With r2SCAN, we obtain for ZrAuAg4 (P6/mmm) (remark: without LO-TO splitting) a maximum zone-center phonon frequency (no LO-TO splitting) of 186 1/cm.
With HSE06+D3(BJ), we obtain for BiTeI (C2/m) (remark: without LO-TO splitting) a maximum zone-center phonon frequency (no LO-TO splitting) of 158 1/cm. In the lab, BiTeI (trigonal layered ambient-pressure phase, P3m1) shows a highest zone-centre phonon of 150 cm⁻¹ (single crystal, polarised Raman spectroscopy).
With PBEsol, we obtain for ScAuO2 (P6_3/mmc) (remark: without LO-TO splitting) a maximum zone-center phonon frequency (no LO-TO splitting) of 694 1/cm.
Calculations on AgSeO3 (P-1) with rVV10 (remark: without LO-TO splitting) yield a maximum zone-center phonon frequency (no LO-TO splitting) of 701 1/cm.